Calculated properties

compound	space group	case	functional	average volume per atom [Å³/atom]	expt.
tetragonal Ti2WAl9	No. 123	-0.8% [001] uniaxial strain	PET-OMat-S (machine-learned potential)	15.6	-
cubic Tl2RbBiI6	No. 225	-	SevenNet-0 (machine-learned potential)	54.2	-
monoclinic Co2AgPd	No. 10	NSP calculation	DFT-PBE	13.6	-
tetragonal SnGeO4	No. 113	-	SevenNet-l3i5 (machine-learned potential)	11.2	-
tetragonal Ag2Cu2Al3	No. 107	(001) in-plane biaxial strain of -0.5%	DFT-PBEsol	14.4	-
orthorhombic Zr3MoN4	No. 65	-	PET-OMat-S (machine-learned potential)	11.6	-
trigonal Mg2SiO4	No. 164	-	r²SCAN+D3(BJ)	10.3	Mg2SiO4 (Pnma): volume 10.37 Å³/atom (295 K, diffraction)
Hf2VNi7	P-1	-	DFT-PBE	12.8	-